Calculated properties

| Formula | Symmetry | Method | Bulk modulus [GPa] | measured |
|---|---|---|---|---|
| Cd4Hg6Se4Te5S | Pm | PET-OMat-S (machine-learned potential) | 37 | - |
| HfNi2Ru4Zn | Amm2 | MACE-MPA-0 (machine-learned potential) | 169 | - |
| Nb5WPtAl | Pmm2 | PET-OMat-S (machine-learned potential) | 177 | - |
| Sr4Ir4Ga2SiGe | I4mm | PET-OMat-S (machine-learned potential) | 41 | - |
| Al2B6N5P3 | P3m1 | PBEsol | 210 | - |
| Ca3Bi3As2PS3 | Cm | HSE06 | 54 | - |
| BaPbTiSnO6 | Pmmm | r²SCAN | 175 | - |
| Li2AgI3 | Cmc21 | MACE-MPA-0+D3(BJ) (machine-learned potential) | 21 | - |
| Au9CuAg2 | Cmmm | PBEsol | 164 | - |
| Y2Co2Zn | Immm | PBEsol | 100 | - |
| WP4 | C2/c | PET-MAD-S 1.6 (machine-learned potential) | 140 | - |
| Ca2Ta3NbRu6 | I4mm | SevenNet-l3i5 (machine-learned potential) | 135 | - |
| Ba2PbF6 | Immm | PBEsol | 66 | - |
| AlInV2O8 | C2/m | GAM | 92 | - |
| Mg5YAg6 | P2/m | PET-OMAD-S (machine-learned potential) | 66 | - |
| IrAgAuZn6 | Cm | SevenNet-l3i5 (machine-learned potential) | 116 | - |
| Co2NiCu3 | P3m1 | PBEsol | 197 | - |
| Ag2CuIn4 | C2/m | MACE-MPA-0 (machine-learned potential) | 51 | - |
| Mn4PdPtNi6 | C2/m | MACE-MPA-0 (machine-learned potential) | 153 | - |
| Al5GaSe6 | Cm | PET-OMAD-S+D3(BJ) (machine-learned potential) | 39 | - |
| Sc2Rh4Zn2B | I4/mmm | PBEsol | 172 | - |
| Ac2Cu2O2SeS | Imma | MACE-MPA-0 (machine-learned potential) | 67 | - |
| HfTiN | C2/m | SevenNet-l3i5 (machine-learned potential) | 165 | - |
| Mg4Zn3 | P63/m | PBEsol | 50 | - |
| ZrGeO4 | P4/nbm | PBEsol | 234 | ZrGeO4 (I41/a): bulk modulus = 238 GPa (high-pressure angle-dispersive powder X-ray diffraction) |
| Sc2IrNi2Pt | C2/m | PBEsol | 191 | - |
| YZrBi | I4/mmm | PBEsol | 80 | - |
| BaCaZn | I4mm | LDA | 28 | - |
| TaW3Mo | Fmm2 | r²SCAN | 285 | - |
| SnSO5 | C2/c | r²SCAN | 67 | - |
| W2Co2Cu3Ni | Fmmm | PBEsol | 242 | - |
| Sc3Zr | Pmmn | PBEsol | 67 | - |